We ran LDA on iodine trifluoride (IF3) in Cmc21 (at 4 GPa) and found that its volume is 14.0 Å³ per atom.
We ran r²SCAN on NaZr2BiTe2 in R-3m and found that its volume is 28.1 Å³ per atom.
We ran r²SCAN on KB2TaO6 in R-3 and found that its volume is 12.5 Å³ per atom.
When RhPtZnIn in Pmmm is calculated with MS0, the volume is 15.2 Å³ per atom.
We ran PET-OMat-S (machine-learned potential) on NbCu2 in Immm (remark: doubtful: it relaxed to a cell whose proportions differ from the given one's by over 8%) and found that its volume is 14.0 Å³ per atom.
We ran PET-OMAD-S (machine-learned potential) on LiMgLaPd2 in I-4m2 (-0.8% uniaxial strain along [100]) and found that its volume is 20.1 Å³ per atom.
We ran LDA on Ta2Ru2RhCo3 in C2/m and found that its volume is 12.8 Å³ per atom.
We ran r²SCAN on In2BiPO8 in Immm and found that its volume is 11.6 Å³ per atom.
We ran SevenNet-0 (machine-learned potential) on NaAsCO in R-3 and found that its volume is 19.0 Å³ per atom.
When CaMg2PdPt in Cmcm is calculated with HSE, the volume is 20.8 Å³ per atom.
We ran HISS on Zr2ZnIn in I4/mmm and found that its volume is 20.2 Å³ per atom.
When D022-MgAl3 in I4/mmm is calculated with OFR2, the volume is 17.2 Å³ per atom.
We ran GGA-PBEsol on AlIn3P4 in Pm-3m and found that its volume is 19.4 Å³ per atom.
We ran MS0 on Mg2La3Ag in P4/mmm and found that its volume is 29.5 Å³ per atom.
We ran r²SCAN+D3(BJ) on AgGaSnSe4 in I-4 and found that its volume is 26.7 Å³ per atom.
When NaLiZnSe2 in Cm is calculated with LDA+U, the volume is 19.3 Å³ per atom.
We ran LDA on Rb5NaO2Te in P4/mmm and found that its volume is 32.8 Å³ per atom.
When In3GaN4 in I-42m (+3% biaxial strain in the (001) plane) is calculated with GFN1-xTB (tight binding), the volume is 16.5 Å³ per atom.
We ran PET-OMat-S (machine-learned potential) on Co2ZnSn in Fm-3m (+2.4% biaxial strain in the (110) plane) and found that its volume is 13.9 Å³ per atom.
We ran r²SCAN+D3(BJ) on MgPt3Se8 in R-3m and found that its volume is 21.8 Å³ per atom.
We ran r²SCAN on Sn3HfO8 in P-4m2 (at 2.5 GPa) and found that its volume is 13.6 Å³ per atom.
We ran r²SCAN on Sr2Rh3Zn in R-3m and found that its volume is 19.1 Å³ per atom.
Experiment gives NbN (P63/mmc) a volume of 10.55 Å³/atom (diffraction). When anti-NiAs-type niobium nitride is calculated with LDA, the volume is 10.1 Å³ per atom.
When In2AlGaNSb3 in Pmm2 is calculated with HSE, the volume is 26.3 Å³ per atom.
When VIr7 in Fm-3m is calculated with SevenNet-0 (machine-learned potential), the volume is 14.4 Å³ per atom.
We ran BEEF-vdW on ScAu2Ga in Fm-3m and found that its volume is 18.6 Å³ per atom.
We ran rVV10 on Y5C in R-3m and found that its volume is 27.9 Å³ per atom.
When WMoRu2 in I4/mmm is calculated with LAK, the volume is 15.2 Å³ per atom.
We ran LDA on Hg2STe in Pmn21 (at 1.5 GPa) and found that its volume is 28.2 Å³ per atom.
When Mg2NbPd3 in P4/mmm (-1% biaxial strain in the (100) plane) is calculated with N12, the volume is 15.4 Å³ per atom.
When HfTiS2Se2 in C2/m is calculated with r²SCAN+rVV10, the volume is 22.3 Å³ per atom.
We ran GAM on In3Al2PSb4 in R3m (+2% biaxial strain in the (0001) plane) and found that its volume is 33.9 Å³ per atom.